the InCoHf2 (210) surface [Fm-3m, #225] was studied in r²SCAN+rVV10, where its work function equals 4.13 eV. chalcopyrite zinc silicon arsenide was studied in the study of doping limits (r²SCAN+rVV10, against HSE06's band edges), where its n-type doping limit below the conduction-band bottom equals 0.386 eV and its p-type doping limit above the valence-band top equals -0.40 eV. Within PBEsol, Mo5B6 [Cmmm, #65] is found to have a magnetic moment of 0.00 μB/atom. the Tl4Ho5 (10-10) surface [P6_3/mcm, #193] was studied in r2SCAN, where its work function equals 3.86 eV. Within r2SCAN, the neutral oxygen vacancy (V_O) in Ba5Si8O21 [C2/c, #15] (O-rich) is found to have a formation energy of 5.33 eV. Nb6Sr7O21 [R-3, #148] was studied in r²SCAN+rVV10, where its formation energy equals -3.24 eV/atom. ZnCdMg14O16 [P4/mmm, #123] was studied in r2SCAN, where its shear modulus equals 119 GPa and its Young's modulus equals 289 GPa. thoreaulite (Ta2SnO6) was studied in r2SCAN, where its bulk modulus equals 125 GPa. IrScBa2O6 [Fm-3m, #225] was studied in r2SCAN, where its largest atomic moment equals 0.82 μB, its magnetisation equals 0.17 T, its size of the spin polarisation at Fermi level equals 100 % and its lead of parallel spins over the best other order equals 39 meV per magnetic atom. In3Au3Ba [Pmmn, #59] was studied in r2SCAN, where its magnetic moment equals 0.00 μB/atom. Within r2SCAN, YNaI4 [P2/m, #10] is found to have a density of 4.10 g/cm³, an energy above competing phases of 15 meV/atom and a cohesive energy of 3.28 eV/atom. weberite-type TaHo3O7 was studied in r2SCAN, where its formation energy equals -3.75 eV/atom. Na2ZnSiSe4 [I-4] was studied in HSE06, where its theoretical least direct gap equals 3.26 eV. Within r²SCAN+rVV10, Zn5Ca2Ge3 [Ibam, #72] is found to have a magnetic moment of 0.00 μB/atom. diindium pentatelluride(I) was studied in HSE06, where its theoretical band gap equals 1.33 eV. Within r²SCAN+U, inverse trirutile Cr2WO6 [P42/mnm] is found to have a formation energy of -2.32 eV/atom. B2 CoTi was studied in OFR2, where its formation energy equals -0.45 eV/atom. In the lab, CoTi (Pm-3m) shows a formation enthalpy of -0.428 eV/atom (298 K, direct synthesis calorimetry). Within r²SCAN+U, MnCo7Sr16Te8O48 [P-1, #2] is found to have a shear modulus of 58 GPa and a Young's modulus of 153 GPa. Nb2BaCs2O7 [Fmm2, #42] was studied in r2SCAN, where its holes' least distance to the next band, among the states near their edge equals 0.01 eV and its distance from the holes' edge to the other spin's equals 0.00 eV. Within r2SCAN, Hf2CuSi2 [C2/m] is found to have a density of 10.03 g/cm³, an energy above competing phases of 9 meV/atom, a cohesive energy of 5.91 eV/atom and a states at Fermi level of 0.36 per eV per atom. Within r²SCAN+rVV10, monoclinic GeP [C2/m] is found to have a formation energy of -0.02 eV/atom. Measurements on it find a formation enthalpy of -21 kJ/mol, or -0.109 eV/atom (298.15 K). the ZrSi2O6 (110) surface [C2/c, #15] was studied in r2SCAN, where its surface energy equals 0.96 J/m2. Within r2SCAN, Mg7NiO8 [Fm-3m] is found to have a largest atomic moment of 1.64 μB, a magnetisation of 0.00 T and a lead of parallel spins over the best other order of -6 meV per magnetic atom. the Pt4Ni4Fe (211) surface [I4/mmm, #139] was studied in r2SCAN, where its work function equals 4.74 eV.